r2SCAN predicts that MAX-phase Ti2CGe (ε_[0001] = +1%, uniaxial) has an average volume per atom of 13.4 Å3/atom.
PET-MAD-S 1.6 (machine-learned potential) gives Nb3WO8 in P2/m an average volume per atom of 11.6 Å3/atom.
PET-MAD-S 1.6+D3(BJ) (machine-learned potential) gives monoclinic ordered Sc0.5In0.125Al0.25Ga0.125N in P2/m (ε_[010] = +2%, uniaxial) an average volume per atom of 10.6 Å3/atom.
PBE gives orthorhombic NbMnP in Pnma an average volume per atom of 13.1 Å3/atom.
r2SCAN predicts that ZnCd3S4 in Cm (P1 order with 46% unlike pairs) has an average volume per atom of 23.9 Å3/atom.
r2SCAN gives trigonal Hg3Te2S in P-3m1 an average volume per atom of 25.9 Å3/atom.
PET-OMat-S (machine-learned potential) predicts that hexagonal Cs6CuAgO2 in P-6m2 (biaxially strained by -1.5% in the (0001) plane) has an average volume per atom of 41.4 Å3/atom.
PBE predicts that orthorhombic Ca2Ru2N3F3 in Fmm2 has an average volume per atom of 18.0 Å3/atom.
PET-OMat-S (machine-learned potential) predicts that orthorhombic ordered In0.75Ga0.25 in Cmmm has an average volume per atom of 25.4 Å3/atom.
LDA gives α-Ti in P63/mmc (+1.5% biaxial strain in the (0001) plane) an average volume per atom of 16.3 Å3/atom. In the lab, unstrained Ti (P63/mmc) shows a volume of 17.64 Å³/atom (diffraction).
LDA gives gold an average volume per atom of 16.9 Å3/atom. Measurements on it find a volume of 16.88 Å³/atom (293 K, diffraction).
GFN1-xTB (tight binding) predicts that monoclinic Ti4CN3 in C2/m (biaxially strained by +0.75% in the (001) plane) has an average volume per atom of 9.4 Å3/atom.
PBE predicts that InGa2N3 in Cm has an average volume per atom of 13.1 Å3/atom.
PBE gives orthorhombic Si5C3Ge2 in Imm2 (pressure: 6 GPa) an average volume per atom of 14.3 Å3/atom.
PBEsol predicts that cubic ordered Hf0.25Zr0.75C in Pm-3m (ε_[111] = -1%, uniaxial) has an average volume per atom of 12.5 Å3/atom.
PBE gives rhombohedral YSc2InN4 in R3m (biaxially strained by +0.75% in the (0001) plane) an average volume per atom of 12.8 Å3/atom.
r2SCAN predicts that orthorhombic ordered Sn0.5Si0.5O2 in Cmmm has an average volume per atom of 9.9 Å3/atom.
AM05 gives Ni4Al2BiSb in Pm (-0.5% uniaxial strain along [001]) an average volume per atom of 14.7 Å3/atom.
PET-OMat-S (machine-learned potential) predicts that cubic Pt2MnGa in Fm-3m has an average volume per atom of 15.0 Å3/atom.
MACE-MPA-0 (machine-learned potential) gives hexagonal TbYAl4 in P6/mmm (biaxially strained by +1.2% in the (11-20) plane) an average volume per atom of 21.3 Å3/atom.
PBEsol predicts that Pt6AgIn in P4/mmm (+1% biaxial strain in the (110) plane) has an average volume per atom of 15.8 Å3/atom.
PET-MAD-S 1.6+D3(BJ) (machine-learned potential) gives wurtzite mercury telluride (biaxially strained by -0.75% in the (11-20) plane) an average volume per atom of 34.7 Å3/atom. Measurements on unstrained HgTe (F-43m) find a volume of 33.70 Å³/atom (diffraction).
r2SCAN gives cubic K2SrNiN6O12 in Fm-3 (pressure: 4.5 GPa) an average volume per atom of 11.8 Å3/atom. Experiment gives K2SrNiN6O12 (Fm-3) at ambient pressure a volume of 13.18 Å³/atom (diffraction).
PBEsol gives Ti2AlO4 in Fd-3m (at 12 GPa) an average volume per atom of 9.6 Å3/atom.